Computed values

When Se substituting for S in BiSbSTe2 (R3m) (1 in 7) is calculated with r2SCAN+D3(BJ) (remark: doubtful: it includes the strain energy of another functional's geometry), the substitution energy is 0.10 eV.
When NbN (phase not stated) is measured, the work function is 3.92 eV. When the (11-20) surface of WC-type niobium(III) nitride (No. 187) (5.9 Å thick film) is calculated with GGA-PBE, the work function Φ is 4.00 eV.
We ran GGA-PBE on a neutral Al-on-P antisite (site 6 of 10) in Al2In2GaP5 (Pm) (40-atom cell) and found that its avg. 1NN radial relaxation around the defect (+ outward, − inward) is 0.107 angstrom and its largest host-atom relaxation distance is 0.238 angstrom.
When the (010) surface of CrB-type ZrNi (4.9 Å thick film) is calculated with GGA-PBEsol, the density of states within about 0.2 eV of the Fermi energy is 1.021 states/eV per atom.
We ran r²SCAN on a sheet of W12PS11Se12 (remark: doubtful) and found that its IP is 5.24 eV.
Measurements on BN (P-6m2) find an optical gap of 6.1 eV (film, 1 layer, 10 K, deep-UV reflectance and photoluminescence). When a sheet of hexagonal boron nitride (BN) (No. 187) (layer number N = 1) is calculated with HSE, the computed band gap E_g is 5.64 eV.
When the (100) surface of tetragonal ordered MgSn0.5Si0.5N2 (No. 82) (9.5 Å thick film) is calculated with PET-MAD-S 1.6 (machine-learned potential), the specific surface energy is 3.14 J m-2.
When orthorhombic ordered Na2Zn0.5Cd0.5S2 (No. 23) is calculated with r²SCAN, the a is 6.216 angstrom, the b is 6.584 angstrom, the lattice constant c is 10.91 angstrom, the density is 2.961 g/cm3, the average nearest-neighbor distance ⟨d_NN⟩ is 2.539 angstrom and the smallest interatomic separation is 2.375 angstrom.